TiHfN (Pmn21, orthorhombic) by r2SCAN -> theoretical band gap 0.00 eV
r-boron nitride by r2SCAN -> volume 9.3 Å³ per atom [experiment: BN (F-43m): volume 5.91 Å³/atom (diffraction)]
Cu3SiTe4 (I-42m, tetragonal) by HSEsol -> formation energy -0.17 eV per atom
OsSi2P4 (Pc), (10-2) surface by r2SCAN -> surface energy 1.47 J/m²